DFT results

Compound, Symmetry, Method, Result, observed
Au1 Li1 O2, C2/m, GGA-PBEsol, E_form -0.89 eV per atom, -
Te1 Zn1, P-1, GGA-PBE, density ρ 5.45 g cm⁻³; E_compound − E_competing phases 257 meV per atom; cohesive energy (E_coh) 1.97 eV per atom, "Te1 Zn1 (ZnS type, F-43m): cohesive energy = 109 kcal/mol, or 2.36 eV per atom (atomization enthalpy at 298 K, thermochemical cycle); Te1 Zn1 (zinc blende, F-43m): density = 5.54 g/cm³"
Co1 K5 O2 Te1, P4/mmm, r2SCAN+rVV10, magnetic moment per atom 0.00 μB per atom, -
Fe1 H3 O3, Cc, r2SCAN+rVV10, density ρ 3.45 g cm⁻³; E_compound − E_competing phases 29 meV per atom; cohesive energy (E_coh) 4.20 eV per atom, "Fe1 H3 O3 (monoclinic, P21/c): density = 3120 kg/m³, or 3.12 g/cm³; Fe1 H3 O3 (phase not stated): cohesive energy = 2639.8 kJ/mol (standard enthalpy of atomisation at 298 K)"
K1 Lu1 O2, R-3m, HSE, magnetic moment per atom 0.00 μB per atom, -
CsRbPb2I6, Fm-3m, r2SCAN+rVV10, E_form -1.09 eV per atom, -
Ge1 O8 P2 Zn1, C2/m, HSE, calculated direct band gap 5.64 eV; density ρ 4.12 g cm⁻³; E_compound − E_competing phases 36 meV per atom, -
I2 Pb1, Cmmm, GGA-PBE, density ρ 5.22 g cm⁻³; E_compound − E_competing phases 71 meV per atom; cohesive energy (E_coh) 2.46 eV per atom, "I2 Pb1 (CdI2 type, P-3m1): density = 6.211 g/cm³ (X-ray density); I2 Pb1 (P-3m1): cohesive energy = 1.97 eV per atom"
Ba(OH)F·2H2O, P4/nmm, HSE, calculated direct band gap 6.54 eV, -
monoclinic LiFeBO3, C2/c, r2SCAN+U, V/N 9.8 Å3/atom, "LiFeBO3 (P21/c): volume = 9.70 Å³/atom (293 K, diffraction)"
K1 Ni1 O5 Y2, Pnma, r2SCAN+U, E_form -2.73 eV per atom, -
Sc2FeCo3, R-3m, r²SCAN, E_form -0.28 eV per atom, -